Calculated properties

When β-CdTeO3 is calculated with LAK, the lattice parameter a is 7.654 Å, the lattice constant b is 14.763 Å and the unit cell dimension c is 11.204 Å. Measurements on it find a = 7.458, b = 14.522, c = 11.046 Å (293 K, diffraction, on the paper's own axes). We ran rev-vdW-DF2 on CeAl2 [Fd-3m] and found that its ΔH_f is -0.5 eV per atom. In the lab, CeAl2 (Fd-3m) shows a formation enthalpy of -42 kcal/mol (298 K). We ran LAK on wolframite-type MgWO4 and found that its ΔH_f is -2.7 eV per atom. When it is measured, the formation enthalpy is -1535 kJ/mol (monoclinic, 298 K). When cubic CaFe4Sb12 [Im-3, No. 204] is calculated with revPBE+D3, the Fe spin magnetic moment m_s is 0.55 Bohr magnetons. When cubic Cu3CdTi4O12 [Im-3, No. 204] (structure optimized with r2SCAN+U) is calculated with DFT-HSE06 (remark: on the structure from r²SCAN+U, of the electrons alone, at long wavelengths), the refractive index (RI) is 2.45 and the n_max − n_min is 0.000. We ran PBE0 on RbTbSe2 [R-3m] and found that its lattice parameter a is 4.234 Å and its unit cell dimension c is 23.852 Å. As measured, it has a = 4.22, c = 23.631 Å (153 K, X-ray diffraction). We ran optB88-vdW on tetragonal LaOBr [P4/nmm, No. 129] and found that its computed lowest direct bandgap is 3.65 eV. Measurements on it find an optical gap of 5.35 eV (powder, diffuse reflectance edge). When CsHoZnTe3 [Cmcm] is calculated with DFT-PBEsol, the ΔH_f is -1.1 eV per atom. When tetragonal PdPb2 [I4/mcm, No. 140] is calculated with rev-vdW-DF2, the longitudinal sound speed is 2.82 km/s, the speed of sound (shear) is 1.24 km/s and the Debye temperature is 144 K. When it is measured, the Debye temperature is 152 K (calorimetric, low-temperature specific heat). We ran DFT-HSE06 on hexagonal RbSc(SeO3)2 [P63mc, No. 186] and found that its lattice parameter a is 5.610 Å and its unit cell dimension c is 12.692 Å. Experiment gives it a = 5.593, c = 12.233 Å (298 K, diffraction). When CdIn2S4 [Fd-3m] is calculated with vdW-DF-cx, the lattice parameter a is 10.877 Å. In the lab, CdIn2S4 (Fd-3m) shows a = 10.86 Å (spinel). When olivine Tm2ZnS4 is calculated with B3LYP (remark: 4f levels left out), the computed electronic band gap is 3.8 eV. As measured, it has a band gap of 3.6 eV (olivine type). When half-Heusler HfCoSb [F-43m] is calculated with BEEF-vdW, the ΔH_f is -0.6 eV per atom. When layered perovskite Sr2RuO4 [I4/mmm] is calculated with LAK, the ΔH_f is -2.4 eV per atom. When potassium blue bronze (K3Mo10O30) is calculated with optB88-vdW, the ΔH_f is -2.2 eV per atom. When B1 GdN is calculated with DFT-PBE, the volume per atom is 16 Å³ per atom. As measured, it has a volume of 15.62 Å³/atom (diffraction). We ran LAK on hexagonal FeGe [P6/mmm] and found that its ΔH_f is 0.1 eV per atom. We ran DFT-PBE on α-MnS [Fm-3m, No. 225] and found that its lattice parameter a is 5.132 Å. In experiments on it, a = 5.224 Å (rock salt, diffraction reference card). When L10 FePt [P4/mmm] is calculated with RPBE, the ΔH_f is -0.3 eV per atom. When it is measured, the formation enthalpy is -45.9 kJ/mol, or -0.238 eV per atom (give or take 0.02). When Ru is calculated with vdW-DF-cx, the volume per atom is 13 Å³ per atom. Experimentally, it has a volume of 13.55 Å³/atom (diffraction). When bcc Ba is calculated with optB86b-vdW, the lattice parameter a is 4.893 Å. In experiments on it, a = 5.01 Å (bcc, 298 K). We ran MS2 on Ca10Ge16B6O51 [Pba2] and found that its ΔH_f is -2.3 eV per atom. When orthorhombic Cs2HgSn3Se8 [P212121, No. 19] is calculated with AM05, the ΔH_f is -0.6 eV per atom. We ran RPBE on fluorite-type SrCl2 [Fm-3m] and found that its static relative permittivity is 10. In experiments on SrCl2 (Fm-3m), the static permittivity is 9.19 (298 K). We ran DFT-HSE06 on orthorhombic CsDyCdSe3 [Cmcm, No. 63] (lattice parameters and atomic positions from r2SCAN+rVV10) (remark: 4f levels left out) and found that its computed lowest direct bandgap is 3.12 eV. In experiments on it, the band gap is 2.57 eV (single crystal, (010) face). We ran vdW-DF2 on hexagonal TiB2 and found that its ΔH_f is -0.9 eV per atom. As measured, it has a formation enthalpy of -323.84 kJ/mol (AlB2 type, 298 K). When chalcopyrite CdGeAs2 [I-42d] is calculated with r²SCAN+rVV10, at 300 K with vibrations, the volume per atom is 25 Å³ per atom. We ran vdW-DF3-opt2 on Cs2NaBiCl6 [Fm-3m] and found that its ΔH_f is -1.8 eV per atom. We ran B3LYP on γ′-Fe4N and found that its magnetization M is 2.2 μB per atom. Experimentally, it has a saturation moment per atom of 1.78 μB. We ran DFT-HSE06 on MAX-phase Ti2GaN and found that its volume per atom is 13 Å³ per atom. We ran DFT-r2SCAN on cubic NbN [Fm-3m, No. 225] and found that its lattice parameter a is 4.411 Å. As measured, it has a = 4.39 Å (δ, cubic). When NaH [Fm-3m] is calculated with r²SCAN0, the computed electronic band gap is 6.0 eV.